Q: What does optB88-vdW give for In₂Sc₃Ti₃ (space group Amm2, No. 38)?
A: The magnetic moment is 0.3 μ_B/atom.

Q: What does DFT-r2SCAN give for Au₄Fr₄SSe₃ (space group Imm2, No. 44)?
A: The mean electronic dielectric constant ε∞ is 4.280 and the long-wavelength index of refraction (isotropic average) is 2.069.

Task: estimate the TPSSh result for Au₂KRbSSe (space group Amm2, No. 38) (biaxial ε∥ = -1%, (001) plane).
Answer: calculated lowest direct band-gap energy E_dir 2.889 eV

Task: estimate the DFT-HSE06 result for Na2ScAsS4 (space group P2/m).
Answer: bulk modulus K 55 GPa

Task: estimate the DFT-r2SCAN result for F₃Mo (space group C2/m, No. 12) (remark: doubtful: it includes the strain energy of another functional's geometry).
Answer: formation energy from the elements -2.5 eV/atom

Q: What does DFT-PBEsol give for FeCu4S4 (space group I-42m) (at 3 GPa)?
A: The calculated E_gap is 0.0 eV.

Task: estimate the DFT-PBEsol result for C₂N₄Si (space group Pn3̄m, No. 224) (under 4 GPa pressure).
Answer: lowest q = 0 optical phonon frequency ν_opt (minus sign if imaginary) -150.7 cm⁻¹, mean electronic dielectric constant ε∞ 2.624, long-wavelength index of refraction (isotropic average) 1.620 and optical anisotropy Δn (ne − no) 0.000

Q: What does DFT-r2SCAN give for CSiZr₂ (space group P6₃/mmc, No. 194)?
A: The lowest q = 0 optical phonon frequency ν_opt (minus sign if imaginary) is 82.85 cm⁻¹.

Task: estimate the EV93 result for AlO₄V (space group F4̄3m, No. 216).
Answer: CBM effective mass 3.16 m_e

Q: What does optB88-vdW give for CuRu₃Si₂ (space group P4/mmm, No. 123) (remark: doubtful: it includes the strain energy of another functional's geometry)?
A: The formation energy from the elements is -0.2 eV/atom.

Q: What does DFT (LDA) give for GaMgPt₂ (space group P4/mmm, No. 123)?
A: The formation energy from the elements is -0.8 eV/atom.

Q: What does DFT-PBEsol give for NbSb₂Si₂Zr (space group P4mm, No. 99)?
A: The formation energy from the elements is -0.6 eV/atom.

Q: What does DFT-HSE06 give for CsKNa2Se2 (space group P4mm) (on the lattice of CsKNa2S2)?
A: The calculated lowest direct band-gap energy E_dir is 3.308 eV.

Q: What does PBEsol+SOC give for ScMn2Si2 (space group I4/mmm) (on the lattice of DyMn2Si2)?
A: The magnetic moment is 0.7 μ_B/atom.

Task: estimate the DFT-HSE06 result for Hg₃MgS₂Se₂ (space group R3m, No. 160).
Answer: volume per atom 27 Å^3/atom

Q: What does DFT-r2SCAN give for MoRhP (space group P-62m) (remark: doubtful)?
A: The ab-plane electron-phonon resistivity at 300 K is 89.26 μΩ·cm, the phonon-induced electrical resistivity in the c direction at 300 K is 85.97 μΩ·cm, the dimensionless electron–phonon coupling λel-ph is 0.356 and the electron mean free path λ (300 K) is 3.827 nm.

Q: What does DFT-HSE06 give for IrNiTaZn (space group I4̄m2, No. 119)?
A: The density of states within about 0.2 eV of the Fermi energy is 0.055 states/eV per atom.

Task: estimate the DFT-PBEsol result for Al₄CuMo₃ (space group P4/mmm, No. 123).
Answer: volume per atom 14 Å^3/atom

Task: estimate the PET-OMat-S (machine-learned potential) result for As₂HfPdSr (space group I4̄m2, No. 119) (same cell size and shape as SrHfNiAs₂) (remark: without LO-TO splitting).
Answer: maximum zone-center phonon frequency (no LO-TO splitting) 217 cm⁻¹

Q: What does PET-OMat-S (machine-learned potential) give for TiPtAl2 (space group Fm-3m)?
A: The formation energy from the elements is -0.6 eV/atom.

Task: estimate the DFT-HSE06 result for LiCdPTe4 (space group I-4) (-2.4% uniaxial strain along [110]).
Answer: calculated E_gap 1.4 eV

Q: What does HSE12s give for AlRu₅ (space group P6̄2m, No. 189)?
A: The density of states within about 0.2 eV of the Fermi energy is 0.923 states/eV per atom.

Task: estimate the DFT (LDA) result for VSn2S6 (space group R-3).
Answer: density of states within about 0.2 eV of the Fermi energy 0.418 states/eV per atom

Q: What does PET-MAD-S 1.6+D3(BJ) (machine-learned potential) give for BrC₃N (space group P2₁/m, No. 11)?
A: The formation energy from the elements is 0.7 eV/atom.

Task: estimate the HISS result for CaMgN₂Rh₂ (space group Fmmm, No. 69).
Answer: density of states within about 0.4 eV of the Fermi energy 0.297 states/eV per atom, highest zone-center phonon frequency of the computed cell 871.4 cm⁻¹ and E_mix (ref. CaRhN and MgRhN, both P42/mmc) 31.01 meV per atom

Q: What does vdW-DF give for zinc-blende CoN (remark: without LO-TO splitting)?
A: The maximum zone-center phonon frequency (no LO-TO splitting) is 563 cm⁻¹.

Task: estimate the rSCAN result for HgTe (space group F4̄3m, No. 216) (uniaxial strain ε = +1% along [111]).
Answer: volume per atom 36 Å^3/atom
As measured, unstrained HgTe (F-43m) has a volume of 33.70 Å³/atom (diffraction).

Q: What does PET-MAD-S 1.6 (machine-learned potential) give for HfMgTi₂ (space group P4/mmm, No. 123)?
A: The volume per atom is 19 Å^3/atom.

Q: What does DFT-r2SCAN give for Ge₂HgSn₂Te₅ (space group Imm2, No. 44) (remark: without LO-TO splitting)?
A: The maximum zone-center phonon frequency (no LO-TO splitting) is 144 cm⁻¹.

Task: estimate the DFT (LDA) result for Al₃RuSn₂Zr₃ (space group P6̄2m, No. 189).
Answer: density of states within about 0.2 eV of the Fermi energy 0.622 states/eV per atom

Task: estimate the r2SCAN+D3(BJ) result for BrIPb (space group R3̄m, No. 166) (biaxial ε∥ = +2%, (0001) plane).
Answer: lowest q = 0 optical phonon frequency ν_opt (minus sign if imaginary) 16.50 cm⁻¹

Task: estimate the DFT-PBEsol result for KMgTlF4 (space group I4mm).
Answer: elastic modulus C13 29.54 GPa, elastic modulus C33 72.41 GPa, elastic modulus C44 10.35 GPa, Hill-averaged Poisson ratio 0.326, polycrystalline longitudinal elastic wave velocity vl 3.743 km s⁻¹ and polycrystalline transverse sound velocity 1.901 km s⁻¹